| compound | symmetry | system | method | remark | result | experiment |
|---|---|---|---|---|---|---|
| amorphous Co–Y–B (66 at.% Co, 5 at.% Y and 29 at.% B) | - | - | r2SCAN | a learned potential made the glass; the density missed its lab check | mean coordination by solid-angle shells 11.755; mean bond length by solid-angle shells 2.407 Å | - |
| AgBiS2 | R-3m | - | GW (G0W0 from r2SCAN) | - | calculated bandgap energy 1.14 eV | AgBiS2 (alloy, Fm-3m): band gap = 0.79 eV (photothermal deflection spectroscopy) |
| CdSn$_{0.9}$Si$_{0.1}$P$_{2}$ | #122 | statistically disordered mixed crystal | HSE06 | - | calculated bowing parameter b of the energy gap 0.57 eV | - |
| BaF$_{7}$Ta | #205 | W$_\text{Ta}$ | r2SCAN with HSE06 band edges | - | ZPL for capture of a valence-band hole (initial charge state 0) 5.13 eV; reorganization energy for hole capture by the q = 0 defect 1.33 eV; average phonon energy for hole capture in charge state 0 65 meV; Huang–Rhys factor (lower bound) for hole capture in the 0 charge state 20.5; classical barrier for nonradiative hole capture in charge state 0 2.70 eV; PL band maximum ħω_max for radiative capture of a VBM hole in charge state 0 3.80 eV | - |
| amorphous Bi$_{0.6}$La$_{0.25}$Nb$_{0.15}$O$_{x}$ | - | - | r2SCAN | a learned potential made the glass | dielectric constant κ (static) 25.734 | - |
| cubic indium oxide (100)/trigonal germanium dioxide (10$\bar{1}$1) junction | - | - | r2SCAN+rVV10 | - | ideal work of separation 1.42 J m⁻²; interface dipole 0.87 eV | - |
| monoclinic arsenic(III) selenide | - | - | HSE06 with spin–orbit coupling | - | Seebeck coefficient at zero doping and T = 900 K -9 μV/K | - |
| AgAsMgO$_{4}$ | #82 | Ag$_\text{Mg}$, reservoirs: phases into which the host would decompose | r2SCAN with HSE06 band edges | further charges may be stable | defect formation energy at the valence band maximum (q = 0) 0.66 eV | - |
| Ba$_{2}$GaSr | #123 | - | r2SCAN | - | total density of states (TDOS) at E$_{F}$ 0.60 per eV per atom; γ$_{band}$ 5.68 mJ/(mol K²) | - |
| CuInO$_{8}$W$_{2}$ | #15 | W$_\text{In}$, at the allowed chemical potentials that minimize its formation energy | r2SCAN with HSE06 band edges | - | defect formation energy with E$_{F}$ halfway between the VBM and CBM 3.12 eV | - |
| BaIrNiP$_{2}$ | #119 | - | r2SCAN | - | electric field gradient V$_{zz}$ at Ir 1.44 ×10²¹ V/m²; EFG asymmetry parameter η at the Ir site 0.00; absolute value of the nuclear quadrupole coupling constant of iridium 28.4 MHz; Ir NQR frequency ν$_{NQR}$ (highest line) 14.2 MHz | - |
| WO$_{3}$ (tungstic oxide) | #14 | v$_\text{O}$, at (0.25, 0.18, 0.49), Wyckoff 4e, for the growth condition that minimizes the defect's E$_{f}$ | r2SCAN with HSE06 band edges | further charges may be stable | defect formation energy at the valence band maximum (q = +1) -1.06 eV; defect formation energy at the valence band maximum (q = 0) 2.01 eV | - |
| Ag$_{6}$F$_{8}$Sr | #148 | - | GW (G0W0 from r2SCAN) | - | calculated bandgap energy 3.26 eV | - |
| PtS$_{2}$V | #166 | - | r2SCAN | - | light transmittance τ$_{v}$ of a 10 nm layer 28 % | - |
| CaH$_{2}$P$_{2}$O$_{7}$ (calcium dihydrogen diphosphate) | #15 | H$_\text{i}$ | r2SCAN with HSE06 band edges | - | (+/-) charge transition level above the VBM 4.30 eV; (+/-) charge transition level below the CBM 3.40 eV | - |
| rutile TiO2 | P42/mnm | interstitial C, in the growth that favours it most | r2SCAN with HSE06 band edges | - | defect formation energy with E$_{F}$ halfway between the VBM and CBM -0.92 eV | - |
| V2Ni6Ir | C2/m | - | r2SCAN | - | absolute value of the nuclear quadrupole coupling constant of iridium 420 MHz; Ir NQR frequency ν$_{NQR}$ (highest line) 212 MHz | - |
| AgAuMg$_{2}$ | #123 | 197Au Mössbauer resonance | r2SCAN | - | Au quadrupole splitting 0.50 mm/s; electric field gradient V$_{zz}$ at Au 4.72 ×10²¹ V/m²; EFG asymmetry parameter η at the Au site 0.00 | - |
| O$_{14}$P$_{2}$Pb$_{3}$WZn$_{3}$ | #150 | - | r2SCAN | - | rms displacement of Pb along c at 298 K 0.113 Å; rms displacement of Pb perpendicular to c at 298 K 0.121 Å; rms displacement of Zn along c at 298 K 0.087 Å; rms displacement of Zn perpendicular to c at 298 K 0.097 Å; rms displacement of W along c at 298 K 0.080 Å; rms displacement of W perpendicular to c at 298 K 0.088 Å | - |
| CN$_{2}$O$_{2}$Sm$_{2}$ | #164 | N$_\text{i}$ | r2SCAN with HSE06 band edges | further charges may be stable; 4f levels left out | (3+/2+) charge transition level above the VBM 0.38 eV | - |
| CaO$_{11}$P$_{2}$Ta$_{2}$ | #15 | holes | r2SCAN with spin–orbit coupling | - | (PF/τ)_max (600 K) 8.0 ×10¹⁰ W/(m K² s); (PF/τ)_max (900 K) 11 ×10¹⁰ W/(m K² s) | - |
| Mn2PaNbO8 | P1 | - | r2SCAN+U | - | conduction-band effective mass 21° off the ac-plane normal 1.7 mₑ; electron mass 15° off the c-axis 5.4 mₑ; electron effective mass at 20° from the a axis 11 mₑ | - |
| LaZn3As3 | Pnma | - | r2SCAN | - | hole-polaron mass m$_{pol}$ 0.50 mₑ | - |
| Ba$_{3}$Ga$_{4}$Ir$_{4}$ | #217 | 193Ir Mössbauer resonance | r2SCAN | - | Ir quadrupole splitting -2.55 mm/s; electric field gradient V$_{zz}$ at Ir -16.5 ×10²¹ V/m²; EFG asymmetry parameter η at the Ir site 0.00 | - |
| PdPt | #141 | - | r2SCAN | - | electric field gradient V$_{zz}$ at Pd -0.20 ×10²¹ V/m²; absolute value of the nuclear quadrupole coupling constant of palladium 3.16 MHz; Pd NQR frequency ν$_{NQR}$ (highest line) 0.947 MHz; electric field gradient V$_{zz}$ at Pt 0.76 ×10²¹ V/m²; EFG asymmetry parameter η at the Pt site 0.00 | - |
| O$_{24}$P$_{6}$Sn$_{3}$W | #146 | T/K = 300 | r2SCAN | - | phonon thermal conductivity in the a direction inside one 100 nm grain 1.3 W/(m K); κ$_{L}$ along b in a single 100 nm grain 1.3 W/(m K); lattice contribution to the thermal conductivity along c within one grain of size 100 nm 1.1 W/(m K) | - |
| Bi$_{2}$La$_{4}$O$_{9}$ | #1 | - | r2SCAN | - | La root mean square displacement (1D RMSD) at 298 K 0.086 Å; Bi root mean square displacement (1D RMSD) at 298 K 0.097 Å; O root mean square displacement (1D RMSD) at 298 K 0.118 Å | - |
| RuTaV | #107 | - | r2SCAN with spin–orbit coupling | - | orbital moment of Ta for a-axis magnetisation -0.008 Bohr magnetons | - |
| BaNb$_{2}$O$_{4}$ | #57 | v$_\text{O}$, crystallographic site 4d, (x, y, z) = (0.48, 0.65, 0.25) | r2SCAN with HSE06 band edges | - | (0/-) charge transition level above the VBM 1.09 eV; (0/-) charge transition level below the CBM 0.37 eV | - |
| SrIrSb | C2/m | 193Ir Mössbauer spectrum | r2SCAN+rVV10 | - | Ir quadrupole splitting 4.59 mm/s; electric field gradient V$_{zz}$ at Ir 28.0 ×10²¹ V/m²; EFG asymmetry parameter η at the Ir site 0.63 | - |
| Ba$_{3}$Sn$_{2}$ | #96 | - | HSE06 with spin–orbit coupling | - | thermoelectric power of the undoped crystal parallel to the a axis at 300 K -458 μV/K; Seebeck tensor component S$_{cc}$ at 300 K without doping -284 μV/K; Seebeck tensor component S$_{cc}$ at 600 K without doping -231 μV/K; Seebeck tensor component S$_{cc}$ at 900 K without doping -171 μV/K | - |
| ordered InAs$_{0.875}$P$_{0.125}$ | #216 | v$_\text{In}^{0}$, 16e site (0.13, 0.13, 0.13), under In-rich conditions | r2SCAN+rVV10 | ends as As on In's site beside a vacancy of As | ΔM$_{net}$ 0.8 Bohr magnetons | - |